First-principles data

Sn$_4$GeS$_3$Te$_2$ (space group Cm), uniaxially strained by +3% along [010] by PBEsol → E(ε) − E(0) 4.223 meV/atom, uniaxial stress (tension positive) 1.741 GPa
CsZnAs$_3$O$_6$ (space group R3) by r²SCAN → crystallographic density D$_x$ 4.229 g/cc, nearest-neighbor distance averaged over all atoms 1.897 angstrom, lattice constant a 9.393 angstrom, lattice parameter c 8.002 angstrom
Co$_2$RuPdSi$_8$ (space group Pmm2) by MACE-MPA-0 (machine-learned potential) → incompressibility 161 GPa
Pb$_3$Si$_5$C$_4$ (space group P3m1), under 12 GPa pressure by r²SCAN → mean density of states in a window of roughly ±0.4 eV centred on E$_F$ 0.177 states/eV per atom
ErNbO2 (space group R-3m, No. 166) by MACE-MPA-0 (machine-learned potential) → E$_{form}$ -2.3 eV/atom
beta-Li$_3$AsO$_4$ by optB88-vdW → electron effective mass 0.62 mₑ
Li$_8$O$_3$S (space group P$\bar{4}$2m) by PBE → electron effective mass 0.47 mₑ
SiCl3 (space group C2/m) by LDA → calculated min. direct gap 4.732 eV
MgGeN$_2$ (space group P3m1), with the lattice vectors of MgSiN$_2$ by HSE06 → calculated E$_{gap}$ 1.9 eV; vs experimental value: MgGeN2 (Pna21): band gap 4.28 eV (film, optical transmittance)
FeSnF$_4$ (space group Cmmm) by PBE → largest atomic spin magnetic moment 3.374 μB
PbCdSSe (space group R3m) by r²SCAN (remark: doubtful: it includes the strain energy of another functional's geometry) → E$_{form}$ -0.7 eV/atom
zinc-blende GaAs (space group F-43m) by rSCAN → calculated min. direct gap 0.916 eV; vs experimental value: band gap 1.43 eV (bulk)
Fe2PtNi9 (space group P4/mmm), +2% uniaxial strain along [100], other dimensions held by LDA → net magnetization 1.0 μB/atom
W$_3$MoS$_7$Se (space group P3m1), ε = -1.5% along [1$\bar{1}$00], all other strain components zero by PBE (remark: doubtful) → electron effective mass 0.57 mₑ
BiVS$_4$ (space group P2/m), biaxially strained by +2% in the (100) plane by LDA → net magnetization 0.0 μB/atom
rock-salt HfC by optB88-vdW → mean density of states in a window of roughly ±0.2 eV centred on E$_F$ 0.140 states/eV per atom
RbFeSe2O8 (space group P321) by PBE+U → lattice constant a 5.308 angstrom, lattice parameter c 8.616 angstrom
sulvanite-type Cu3TaS4 (space group P-43m) by GW (G₀W₀@PBEsol) → calculated E$_{gap}$ 2.8 eV; vs experimental value: optical gap 2.7 eV (at an unstated temperature, by optical absorption)
ZrSn$_4$S$_8$Se$_2$ (space group P3m1) by LDA → calculated E$_{gap}$ 0.4 eV
CoSb$_3$ (space group Im$\bar{3}$) by SevenNet-0 (machine-learned potential) → longitudinal sound velocity v$_l$ (polycrystalline) 3.813 km s⁻¹, transverse sound velocity v$_t$ of the polycrystalline aggregate 1.627 km s⁻¹, elastic-constant Debye temperature T$_D$ 190.4 K; vs experimental value: longitudinal speed of sound 4.59 km/s, transverse speed of sound 2.643 km/s, Debye temperature 307 K (from the speed of sound)
rhombohedral In$_2$O$_3$, biaxially strained by +1% in the (0001) plane by PET-OMAD-S (machine-learned potential) → volume per atom 13 Å^3/atom; vs experimental value: unstrained In2O3 (R-3c): volume 12.61 Å³/atom (diffraction)
Ba$_2$ZrTiO$_6$ (space group Fm$\bar{3}$m), uniaxially strained by +1% along [001] by rigid-ion Morse (force field) → E(ε) − E(0) 0.758 meV/atom, uniaxial stress (tension positive) 1.743 GPa
W3MoO12 (space group Amm2), -3% uniaxial strain along [100], other dimensions held by PBEsol → nearest-neighbor distance averaged over all atoms 1.812 angstrom, shortest center-to-vertex distance in the O coordination polyhedron 1.726 angstrom, maximum first-shell O–neighbour separation r$_{max}$ 1.880 angstrom
YAl$_4$N$_5$ (space group I4/m) by PET-OMAD-S (machine-learned potential) → elastic constant C$_{44}$ 135.5 GPa, isotropic Poisson ratio (VRH) 0.244, longitudinal sound velocity v$_l$ (polycrystalline) 9.676 km s⁻¹, transverse sound velocity v$_t$ of the polycrystalline aggregate 5.627 km s⁻¹, elastic-constant Debye temperature T$_D$ 871.4 K